compound & space group & functional & remark & average volume per atom [Å³/atom] & measured \\
\hline
PdCo2Si3 & P4mm, no. 99 & SevenNet-l3i5 (machine-learned potential) & doubtful: it relaxed to a cell whose proportions differ from the given one's by over 8% & 12 & - \\
NiAl (nickel monoaluminide) & P-3m1, no. 164 & PET-OMAD-S (machine-learned potential) & - & 13 & NiAl (Pm-3m): volume 11.96 Å³/atom (diffraction) \\
InSbNi2O6 & R3, no. 146 & MACE-MPA-0 (machine-learned potential) & - & 11 & - \\
ilmenite cadmium metastannate & R-3, no. 148 & DFT-PBEsol & - & 13 & - \\